First-principles data

trigonal GeIn3SbSe7 (#156) (-2.25% (0001) biaxial strain) was studied in rVV10, where its average volume per atom equals 25.9 Å3/atom. Co2Si (Fm-3m) was studied in PET-OMat-S (machine-learned potential), where its average volume per atom equals 12.2 Å3/atom. In experiments on Co2Si (Pnma), the volume is 10.89 Å³/atom (diffraction). monoclinic Ag3BiIn3Sb (#6) was studied in PET-MAD-S 1.6 (machine-learned potential), where its average volume per atom equals 24.6 Å3/atom. monoclinic AlGa3In2N6 (#8) (+2.4% (100) biaxial strain) was studied in GFN1-xTB (tight binding), where its average volume per atom equals 14.4 Å3/atom. Within DFT (PBEsol), Na3F2Cl (Immm) (Immm order) is found to have an average volume per atom of 15.8 Å3/atom. Within LAK, fluorite-type CoSi2 (Fm-3m) (at 6 GPa) is found to have an average volume per atom of 12.3 Å3/atom. In experiments on CoSi2 (Fm-3m) at ambient pressure, the volume is 12.87 Å³/atom (diffraction). monoclinic AlO3Sc (#8) (-2% (100) biaxial strain) was studied in SevenNet-l3i5+D3(BJ) (machine-learned potential), where its average volume per atom equals 10.7 Å3/atom. Measurements on unstrained AlO3Sc (Pnma) find a volume of 9.30 Å³/atom (293 K, diffraction). Within PET-OMat-S (machine-learned potential), tetragonal InN2Y (#123) is found to have an average volume per atom of 14.0 Å3/atom. Co3InN (Pm-3m) (-2% uniaxial strain along [111]) was studied in SevenNet-l3i5 (machine-learned potential), where its average volume per atom equals 11.4 Å3/atom. Within WC, trigonal BKMo2O8 (#164) (P = 1.5 GPa) is found to have an average volume per atom of 13.7 Å3/atom. orthorhombic Cu3LiNi3Sn (#38) was studied in SevenNet-0 (machine-learned potential), where its average volume per atom equals 12.5 Å3/atom. monoclinic NiPd (#12) was studied in MEAM (force field), where its average volume per atom equals 13.1 Å3/atom.